DFT (r2SCAN) gives BaCaNi2Ru2Ge4 (space group C222) a lowest q = 0 optical phonon frequency ν_opt (minus sign if imaginary) of 97.37 1/cm.
rVV10 gives Sn2TeSe4S2 (space group C2) a cell volume per atom of 27 Å^3/atom.
Experiment gives unstrained Sr2OI2 (Ibam) a volume of 31.09 Å³/atom (173 K, diffraction). DFT-PBEsol gives Sr2OI2 (space group Ibam) (-1% biaxial strain in the (100) plane) a cell volume per atom of 31 Å^3/atom.
DFT (LDA) gives Y2SiSe (space group I41/amd) a cell volume per atom of 23 Å^3/atom.
DFT-PBEsol gives Hf2RuAl3 (space group R-3m) a ΔEf of -0.6 eV atom⁻¹.
HISS gives TiMnTe4 (space group P-3m1) (at 2 GPa) a max. atomic spin moment ms of 4.063 Bohr magnetons.
GW (G₀W₀@HSE06) predicts that TeSeO6 (space group R-3) (+2.4% uniaxial strain along [0001]) has a calculated minimum direct band gap of 3.080 eV.
DFT-PBEsol predicts that Sr2AlO3H (space group I4mm) (+3% biaxial strain in the (110) plane) has a static dielectric constant ε0 of 14.
MACE-MPA-0 (machine-learned potential) predicts that LaZn3Al (space group I4mm) has a ΔEf of -0.4 eV atom⁻¹.
hybrid DFT (HSE06) predicts that ScInSe3 (space group P2_1/m) has a calculated band gap of 2.0 eV.
hybrid DFT (HSE06) predicts that MgCd2S2Se (space group Imm2) (at 2 GPa) (remark: without LO-TO splitting) has a highest phonon wavenumber at q = 0 (without LO–TO splitting) of 350 1/cm.
DFT-PBEsol gives LiScC (space group F-43m) (+2% uniaxial strain along [111]) a cell volume per atom of 12 Å^3/atom.
GW (G₀W₀@PBE) gives ScZnRhO4 (space group Imma) a calculated minimum direct band gap of 1.842 eV.
MS0 predicts that CaHfSb2 (space group R3m) has an electronic density of states near the Fermi level (within about 0.2 eV) of 0.262 states/eV per atom and a mean magnitude of the group velocity on the Fermi surface of 6.149 10⁵ m/s.
PET-MAD-S 1.6 (machine-learned potential) predicts that CaCd2ZnTe4 (space group R3m) has a cell volume per atom of 36 Å^3/atom.
vdW-DF2 gives Ba2Pd2Si3Ge3 (space group C2) a ΔEf of -0.4 eV atom⁻¹.